DFT results

According to DFT-r2SCAN, Li2CuRhO4 (space group #10) has a lattice constant a of 5.329 Å, a lattice constant b of 2.808 Å and a lattice constant c of 5.593 Å.
According to DFT-PBEsol, MgFeCr4O8 (space group #44) has a lattice constant a of 5.898 Å, a lattice constant b of 5.920 Å and a lattice constant c of 8.121 Å.
At the DFT-r2SCAN level, Si4CGe3 (space group #121) shows a lattice constant a of 5.250 Å, a lattice constant c of 10.38 Å, a density of 3.973 g/cm³, a mean distance to the nearest neighbour of 2.116 Å and a shortest distance between two atoms of 1.952 Å.
According to DFT-PBEsol, sodium substituting for barium (Na_{Ba}) in 2H-barium nickel trioxide (substitution level 1/6) has a lattice constant a of 5.550 Å, a lattice constant c of 4.783 Å, a mean distance from the doped site to its 12 nearest neighbours of 2.880 Å and a change in volume per atom of -1.158 %.
At the DFT-r2SCAN level, Cs2NaTiF6 (space group #225) shows a lattice constant a of 8.757 Å, a density of 4.458 g/cm³, a mean distance to the nearest neighbour of 2.252 Å and a shortest distance between two atoms of 1.990 Å.
According to DFT-r2SCAN, CdAl2Te4 (space group #111) has a lattice constant a of 6.003 Å and a lattice constant c of 6.391 Å.
According to DFT-r2SCAN, carbon substituting for nitrogen (C_{N}) (4-fold site) in LaZrTaN3 (space group #11) (substitution level 1/12) has a lattice constant a of 5.819 Å, a lattice constant b of 3.337 Å, a lattice constant c of 8.560 Å, a mean distance from the doped site to its 4 nearest neighbours of 2.267 Å and a change in volume per atom of 0.894 %.
At the DFT-r2SCAN level, bismuth substituting for ruthenium (Bi_{Ru}) in RuSn2 (space group #140) (Bi doping level: 25%) shows a lattice constant a of 6.637 Å, a lattice constant c of 5.993 Å, a mean distance from the doped site to its 10 nearest neighbours of 3.101 Å and a change in volume per atom of 12.07 %.
At the DFT-r2SCAN level, BaHg2 (space group #74) shows a lattice constant a of 5.193 Å, a lattice constant b of 8.143 Å, a lattice constant c of 8.934 Å, a density of 9.468 g/cm³, a mean distance to the nearest neighbour of 3.188 Å and a shortest distance between two atoms of 2.997 Å.
At the DFT-PBEsol level, a sheet of ZrTiS2Se2 shows a lattice constant a of 3.546 Å, a mean distance to the nearest neighbour of 2.482 Å, a height between the outermost atoms of 3.058 Å, a mean distance from Ti to its 6 nearest neighbours of 2.493 Å and a mean distance from Zr to its 6 nearest neighbours of 2.593 Å.
According to DFT-r2SCAN, niobium substituting for titanium (Nb_{Ti}) (site 2 of 3) in SrPb2Ti3O9 (space group #6) (substitution level 1/6) has a lattice constant a of 5.660 Å, a lattice constant b of 3.935 Å, a lattice constant c of 9.047 Å, a mean distance from the doped site to its 5 nearest neighbours of 1.969 Å and a change in volume per atom of 0.402 %.
According to DFT-HSE06, selenium substituting for chlorine (Se_{Cl}) (2-fold site) in tetragonal perovskite cesium strontium chloride (substitution level 1/18) has a lattice constant a of 7.907 Å, a lattice constant c of 5.836 Å, a mean distance from the doped site to its 2 nearest neighbours of 3.049 Å and a change in volume per atom of 1.154 %.
At the DFT-r2SCAN level, CaPtSi (space group #198) shows a lattice constant a of 6.344 Å, a density of 6.847 g/cm³, a mean distance to the nearest neighbour of 2.598 Å and a mean distance from Si to its 3 nearest neighbours of 2.311 Å. In the lab, CaPtSi (P213) shows a = 6.32 Å.
According to DFT-r2SCAN, IrPt4 (space group #87) has a lattice constant a of 6.208 Å, a lattice constant c of 3.921 Å, a density of 21.38 g/cm³, a mean distance to the nearest neighbour of 2.760 Å and a mean distance from Ir to its 12 nearest neighbours of 2.770 Å.
According to DFT-r2SCAN, VTa2NbC4 (space group #166) has a lattice constant a of 3.118 Å, a lattice constant c of 30.33 Å, a density of 10.80 g/cm³, a mean distance to the nearest neighbour of 2.188 Å and a shortest distance between two atoms of 2.147 Å.
According to r2SCAN+D3(BJ), antimony substituting for tellurium (Sb_{Te}) in Sr2TeI2 (space group #164) (substitution level 1/7) has a lattice constant a of 4.725 Å, a lattice constant c of 10.92 Å, a mean distance from the doped site to its 6 nearest neighbours of 3.372 Å and a change in volume per atom of 0.107 %.
According to DFT-r2SCAN, sulfur substituting for phosphorus (S_{P}) in chalcopyrite magnesium silicon diphosphide (space group #122) (substitution level 1/20) has a lattice constant a of 5.721 Å, a lattice constant c of 10.15 Å, a mean distance from the doped site to its 2 nearest neighbours of 2.322 Å and a change in volume per atom of -0.412 %.
At the DFT-r2SCAN level, zinc substituting for indium (Zn_{In}) in InGa2AlP4 (space group #6) (substitution level 1/4) shows a lattice constant a of 6.799 Å, a lattice constant b of 3.898 Å, a lattice constant c of 6.815 Å, a mean distance from the doped site to its 4 nearest neighbours of 2.347 Å and a change in volume per atom of -1.782 %.
At the DFT-r2SCAN level, cadmium substituting for tantalum (Cd_{Ta}) in gamma-Ba4Ta2O9 (space group #176) (substitution level 1/4) shows a lattice constant a of 6.085 Å, a lattice constant c of 16.86 Å, a mean distance from the doped site to its 3 nearest neighbours of 2.124 Å and a change in volume per atom of 1.662 %.
According to DFT-r2SCAN, InAl7PAs7 (space group #8) has a lattice constant a of 13.96 Å, a lattice constant b of 8.059 Å and a lattice constant c of 6.992 Å.
At the DFT-r2SCAN level, palladium substituting for cobalt (Pd_{Co}) in HfCoSi (space group #62) (substitution level 1/8) shows a lattice constant a of 6.389 Å, a lattice constant b of 3.812 Å, a lattice constant c of 7.118 Å, a mean distance from the doped site to its 4 nearest neighbours of 2.452 Å and a change in volume per atom of 1.642 %.
According to DFT-r2SCAN, silver substituting for cobalt (Ag_{Co}) in dicobalt boride (space group #140) (substitution level 1/16) has a lattice constant a of 4.981 Å, a lattice constant c of 4.292 Å, a mean distance from the doped site to its 15 nearest neighbours of 2.542 Å and a change in volume per atom of 3.207 %.
According to r2SCAN+rVV10, S substituting for Cl in CrFCl2 (space group Immm) (1 in 16) has a lattice constant a of 3.357 Å, a lattice constant b of 3.808 Å, a lattice constant c of 11.71 Å, a mean distance from the doped site to its 2 nearest neighbours of 2.319 Å and a change in volume per atom of 0.089 %.
According to DFT-r2SCAN, Hf6CN2 (space group #162) has a lattice constant a of 5.610 Å and a lattice constant c of 5.212 Å.